Calculated properties

PBEsol predicts that NiAs-type CuSn (P63/mmc) has an atomic volume of 18.3 A^3/atom. As measured, it has a volume of 19.33 Å³/atom (diffraction).
r2SCAN predicts that MgAl2 intermetallic (No. 141) has an atomic volume of 17.8 A^3/atom.
r2SCAN+rVV10 predicts that CsHgScSe3 (Cmcm) has an atomic volume of 29.1 A^3/atom.
r2SCAN predicts that magnesium nickel germanide (Mg5Ni2Ge) (No. 140) has an atomic volume of 17.7 A^3/atom.
r2SCAN predicts that Mg3Ag intermetallic (No. 225) has an atomic volume of 19.6 A^3/atom.
r2SCAN+rVV10 predicts that CoPtCu2Au7O2 (No. 160) has an atomic volume of 14.3 A^3/atom.
r2SCAN predicts that Li2AuIn2 (I41/amd) has an atomic volume of 20.8 A^3/atom.
PBEsol predicts that LaPd2Pt2Cd4 intermetallic (No. 139) has an atomic volume of 19.2 A^3/atom.
r2SCAN predicts that lithium rhodium platinum germanide (Li4Rh6PtGe6) (No. 229) has an atomic volume of 15.1 A^3/atom.
r2SCAN gives potassium silver phosphide (K2AgP) (No. 63) an atomic volume of 28.1 A^3/atom. When it is measured, the volume is 28.14 Å³/atom (diffraction).
r2SCAN+rVV10 gives La3Lu (Pm-3m) an atomic volume of 34.2 A^3/atom.
r2SCAN+U predicts that lithium hexafluorovanadate(III) (Li3VF6) (No. 33) has an atomic volume of 10.0 A^3/atom. Measurements on Li3VF6 (C2/c) find a volume of 10.46 Å³/atom (diffraction).